PtS2 (P63mc, no. 186), under biaxial strain of +0.8% in the (0001) plane
functional: r2SCANh
calculated energy band gap: 1.41 eV
lab value: unstrained PtS2 (P-3m1): band gap 0.95 eV (layer-type structure)

InAl3P3Bi (P3m1)
functional: HSE06
calculated energy band gap: 0.33 eV

Mg2STe (I-42d)
functional: DSH
calculated energy band gap: 3.99 eV

wurtzite BeO
functional: SCAN
calculated energy band gap: 8.39 eV
lab value: band gap 10.59 eV (wurtzite)

TlInS2-II
functional: HSE06
calculated energy band gap: 1.10 eV
lab value: TlInS2 (layered, C2/c): band gap 2.28 eV (fundamental absorption edge)

Cu2CdGeS2Se2 (Fmm2, no. 42), under biaxial strain of -1.2% in the (001) plane
functional: LDA
calculated energy band gap: 0.15 eV

GeSi2 (P-3m1, no. 164), at p = 2 GPa
functional: WC
calculated energy band gap: 0.41 eV

Ga3B2Sb5 (R3m, no. 160)
functional: HISS+SOC
remark: doubtful: so small a gap may close between the k-points
calculated energy band gap: 0.02 eV

YSc2GaN4 (Pm, no. 6)
functional: QSGW
calculated energy band gap: 3.24 eV

KGaO2 (P63/mmc)
functional: HSE06
calculated energy band gap: 5.01 eV

ZrSSe (Pnma, no. 62)
functional: HSE06
calculated energy band gap: 1.47 eV
lab value: ZrSSe (P-3m1): band gap 1.46 eV (single crystal, n-type, approximate)

FeGaSn (F-43m, no. 216)
functional: PBEsol+SOC
remark: not the ground state; doubtful
calculated energy band gap: 0.00 eV